BiSrSbO6 (space group P312), 15 GPa / DFT-PBEsol (remark: without LO-TO splitting) / maximum zone-center phonon frequency (no LO-TO splitting): 696 cm^-1
AlGaO3 (space group Cm), (100) plane strained biaxially by +1.5% / DFT-PBE (remark: doubtful) / reciprocal of the direction-averaged inverse hole effective mass: 3.402 m0
AlB2P3 (space group Cmcm), at 1 GPa / DFT (LDA) (remark: doubtful: the gap is so narrow that the bands may be crossed or inverted) / theoretical min. direct gap: 0.522 eV
Ti3Ni3Al2 (space group Pm), -2% uniaxial strain along [001] / DFT-r2SCAN / theoretical energy band gap: 0.00 eV
Mo2NbS3Se3 (space group P3m1), (0001) plane strained biaxially by +1.5% / DFT (LDA) / density of states within about 0.2 eV of the Fermi energy: 0.303 states/eV per atom
ordered ZrSe0.5Te1.5 (space group P3m1), -1.2% [1-100] uniaxial strain / rVV10 / theoretical energy band gap: 0.00 eV
IrCuAl3 (space group P3m1), -3.6% biaxial strain in the (10-10) plane, other dimensions held / DFT-PBE / density of states within about 0.2 eV of the Fermi energy: 0.200 states/eV per atom / strain-induced change in total energy: 46.68 meV per atom / average in-plane stress (tensile positive): -14.25 GPa
KFeHf2O6 (space group Pmmm) / DFT-PBE (remark: doubtful: it includes the strain energy of another functional's geometry) / E_form: -2.58 eV per atom
CrVRbO6 (space group Imma), 4 GPa / DFT-PBE / theoretical energy band gap: 0.74 eV
In2MgH8 (space group P-3m1) / PBE0@PBE / theoretical min. direct gap: 5.300 eV
Nb2O5 (space group Pmmn) / DFT-PBEsol / theoretical min. direct gap: 2.837 eV [measured: Nb2O5 (orthorhombic, Pbam): band gap 3.5 eV]
Nb2CP (space group P63/mmc) / LAK / cell volume per atom: 14.0 Å3/atom
VBa3O5 (space group I4/mcm) / DFT (LDA) / net magnetic moment μ: 0.11 μB/atom
Na2PdC2 (space group P-3m1), +1% biaxial strain in the (0001) plane / DFT-PBEsol / unit cell dimension a: 4.503 Å / c-axis length: 5.206 Å / density: 3.204 g/cm3 / average nearest-neighbor distance: 1.962 Å / minimum first-shell distance around Pd: 1.968 Å / distance from Pd to its farthest first-shell neighbor: 1.968 Å [measured: unstrained Na2PdC2 (P-3m1): a = 4.464 Å (powder diffraction)]
Ta5Pt3Si8 (space group Pm), +2.25% biaxial strain in the (001) plane, other dimensions held / WC / density of states within about 0.4 eV of the Fermi energy: 0.443 states/eV per atom
CoFe3B2 (space group Fmm2), (010) plane strained biaxially by -1.6% / DFT (LDA) / unit cell dimension a: 4.023 Å / b-axis length: 7.006 Å / c-axis length: 6.889 Å / density: 8.487 g/cm3 / average nearest-neighbor distance: 2.068 Å / minimum first-shell distance around B: 2.011 Å
NiPtRu6 (space group P-6m2) / MACE-MPA-0 (machine-learned potential) (remark: without LO-TO splitting) / maximum zone-center phonon frequency (no LO-TO splitting): 228 cm^-1
ordered Ga0.5Al0.5BN2 (space group Cm), (100) plane strained biaxially by -3% / MACE-MPA-0 (machine-learned potential) / strain-induced change in total energy: 24.38 meV per atom / average in-plane stress (tensile positive): -16.20 GPa
Ti3P2S3 (space group P-62m), (0001) plane strained biaxially by -1.5% / DFT-PBE / cell volume per atom: 16.6 Å3/atom
V3S4 (space group P63/m), +0.8% [11-20] uniaxial strain / DFT-r2SCAN / density of states within about 0.4 eV of the Fermi energy: 0.504 states/eV per atom / strain-induced change in total energy: 0.364 meV per atom / σ_uniaxial (tensile > 0): 0.871 GPa
Mo2CoS4 (space group C2/m), +2% biaxial strain in the (010) plane / DFT-r2SCAN / density of states within about 0.2 eV of the Fermi energy: 0.350 states/eV per atom
ordered Ta0.75Nb0.25NO (space group Cm) / GLLB-SC / CBM effective mass: 1.83 m0
InN / WC / E_form: 0.01 eV per atom [measured: formation enthalpy -0.0912 eV/atom (wurtzite, 298 K)]
ZnGeSn2N4 (space group I-4), (001) plane strained biaxially by -1.6% / DFT-PBEsol / ε_⊥ (normal to the (001) plane): 2.244 %